Calculated properties

orthorhombic ordered Mg0.25Cd0.5Hg0.25Te in Amm2 was studied in PET-MAD-S 1.6 (machine-learned potential), where its G_VRH equals 10.49 GPa and its polycrystalline Young's modulus (Hill) equals 28.79 GPa.
trigonal ordered Cd0.25Mg0.75S0.75Te0.25 in P3m1 ((0001) in-plane biaxial strain of -1%) was studied in r2SCAN, where its atomic volume equals 25.5 Å³/atom.
Within PET-OMat-S+D3(BJ) (machine-learned potential), AlBP2 in P-6m2 is found to have an atomic volume of 19.3 Å³/atom.
Ga2S3 in R-3c was studied in MACE-MPA-0 (machine-learned potential), where its atomic volume equals 18.8 Å³/atom. Measurements on Ga2S3 (Cc) find a volume of 21.34 Å³/atom (294 K, diffraction).
Within PBE, ilmenite-type ZnSiO3 in R-3 (under uniaxial strain of +0.75% in the [1-100] direction) is found to have an atomic volume of 9.4 Å³/atom. In the lab, unstrained ZnSiO3 (C2/c) shows a volume of 11.05 Å³/atom (diffraction).
Within LDA, a sheet of SnPtSe4 (-1.2% uniaxial strain in its plane, at right angles to a shortest lattice vector) is found to have an ionisation energy of 5.59 eV.
trigonal PbCdSeTe in P3m1 was studied in LDA, where its harmonic mean of the directional hole effective masses equals 0.524 m_e.
rhombohedral ordered Pb3P0.5As1.5 in R-3m ((0001) in-plane biaxial strain of +0.5%) was studied in PBEsol, where its atomic volume equals 32.3 Å³/atom.
Within rev-vdW-DF2, MgTiInC in P-6m2 (on the lattice of MgZrInC) is found to have an electronic density of states near the Fermi level (within about 0.2 eV) of 0.362 states/eV per atom.
Within PBEsol, tetragonal yttrium scandium indium nitride YScInN3 in I4mm ((100) plane strained biaxially by +2%, remaining dimensions unchanged) is found to have a softest optical mode frequency at q = 0 (negative if unstable) of 26.87 cm-1.
monoclinic Tl2TeO3 in C2/m was studied in HSE06@PBE, where its calculated smallest direct gap equals 3.164 eV.
TiV3O8 in Cm (-3.6% biaxial strain in the (001) plane) was studied in PET-OMat-S (machine-learned potential), where its atomic volume equals 11.8 Å³/atom.
Within PBEsol, monoclinic intermetallic FePtNi2 in P2/m ((010) in-plane biaxial strain of +2.25%) is found to have a net magnetic moment μ of 1.15 μB per atom.
A 2D form of SbNbC2 (in-plane uniaxial ε = +2.4%, ⊥ shortest lattice translation) was studied in PBEsol, where its avg. NN distance rNN equals 2.090 Å, its height difference Δz between the highest and lowest atoms equals 3.619 Å, its d_min(Nb–first shell) equals 2.022 Å, its longest Nb bond length in the first coordination shell equals 2.101 Å and its in-plane strain perpendicular to the loading direction equals -0.869 %.
Within WC, hexagonal indium nitride InN in P-6m2 (remark: doubtful: it includes the strain energy of another functional's geometry) is found to have an energy relative to wurtzite of 540.3 meV/atom.
hexagonal Al3P3N8 in P-6 (at the lattice parameters of Al3V3N8) was studied in LDA, where its avg. NN distance rNN equals 1.712 Å and its average P-site bond length (4 nearest neighbors) equals 1.738 Å.